First-principles data

MgZn3O4 (space group Cm) was studied in r2SCANh, where its calculated minimum direct energy gap equals 2.74 eV, its density equals 5.03 g/cm³ and its energy relative to the most stable decomposition products equals 26 meV/atom. Experimentally, MgZn3O4 (alloy, P63mc) has a band gap of 3.83 eV (film, optical absorption). Within DFT (r2SCAN), LaYO2(O2) (space group Cm) is found to have a depth of the electron polaron state below the conduction band minimum of 4.33 eV and a self-trapping energy of the electron polaron of 2.80 eV. Within DFT (r2SCAN), the Fe interstitial (Fe_i) in pseudowollastonite-type strontium metasilicate is found to have a binding energy for single-Fe insertion of -4.67 eV, a relaxation volume Ω_rel of an interstitial iron atom of 6.3 Å^3 and a Δμ_tot of the cell upon incorporation of a single Fe atom of 4 Bohr magnetons. Sc3MgAg4 (space group R-3m) was studied in DFT (r2SCAN), where its density equals 6.30 g/cm³, its energy relative to the most stable decomposition products equals 3 meV/atom, its cohesive energy equals 3.42 eV/atom and its Fermi-level density of states equals 0.57 per eV per atom. Within r2SCAN+U, a Li3Cr3TiO8(0001) slab (space group R-3m) is found to have an anion-site hydrogen adsorption energy ΔE_ads of 0.93 eV. Within PBE0, Lu7Y8RuO16(O2)8 (space group Cm) (remark: the magnetic order is undecided) is found to have a largest local moment of 3.25 Bohr magnetons and a net magnetization of 0.10 T. Y3Ni4Ga4 (space group Immm) was studied in DFT (r2SCAN), where its atomic volume equals 17.5 Å^3/atom. Within DFT (r2SCAN), Nb3Be3C (space group Fd-3m) is found to have a surface energy weighted by Wulff facet area fractions of 2.30 J m-2, an equilibrium morphology flatness of 1, an elongation of the equilibrium crystal habit of 1, an equilibrium morphology sphericity of 0.96 and a formation energy at a particle size of 5 nm of -0.046 eV/atom. forsterite (Mg2SiO4) (space group Pnma) was studied in G₀W₀@r2SCAN, where its calculated Eg,dir − Eg (G0W0, no excitonic effects) equals 0.00 eV. Within r2SCAN+rVV10, the (110) surface of Hg2CdSe2S (space group Cmc21) is found to have an E_surf of 0.33 J m-2. Mg3Cd8Zn4SnTe16 (space group I-4) was studied in HSEsol, where its calculated Eg (with SOC) equals 0.79 eV, its density equals 5.37 g/cm³ and its energy relative to the most stable decomposition products equals 43 meV/atom. Within DFT-LDA, Nb3Te4 (space group P63/m) is found to have an E_form of -0.50 eV/atom. The (110) surface of CsTeF5 (space group Pbcm) was studied in r2SCAN+rVV10 (remark: perhaps lowered by a distortion), where its E_surf equals 0.18 J m-2. Within r2SCAN+rVV10, a neutral missing Te atom (v_Te) in CsPr2Ag3Te5 (space group Cmcm) (in the tellurium-rich limit) is found to have a formation energy of 2.59 eV. Within DFT (r2SCAN), Y5Zr3N8 (space group R-3m) is found to have a magnetization M of 0.00 μ_B/atom. ZrIrAl (space group Amm2) was studied in DFT (r2SCAN), where its magnetization M equals 0.00 μ_B/atom.